compound, symmetry, system, functional, volume per atom [A^3/atom], expt.
Co2TaO4, Imma, -, PET-OMat-S (machine-learned potential), 11.6, -
LiLaZn4Ge4 (lithium lanthanum zinc germanide), "P4mm, tetragonal", -1.5% axial strain in the [110] direction, PET-OMAD-S (machine-learned potential), 18.6, -
ZrGeO4, Cmmm, at 6 GPa, GGA-PBEsol, 10.8, ZrGeO4 (I41/a) at ambient pressure: volume 10.41 Å³/atom (diffraction)
BiSb3Te6, "Pm, monoclinic", -, PET-OMat-S+D3(BJ) (machine-learned potential), 32.5, -
Na4Cl3Br, "I4/mmm, tetragonal", under biaxial strain of +1.5% in the (100) plane, MACE-MPA-0+D3(BJ) (machine-learned potential), 23.4, -
WP2, Cmc21, -, PET-OMAD-S (machine-learned potential), 14.5, volume 14.64 Å³/atom (diffraction)
L10 CoPt, "P4/mmm, tetragonal", -, GGA-PBE, 13.5, volume 13.34 Å³/atom (diffraction)
Y2InN3 (yttrium indium nitride), "P-3m1, trigonal", -, PET-OMat-S+D3(BJ) (machine-learned potential), 13.8, -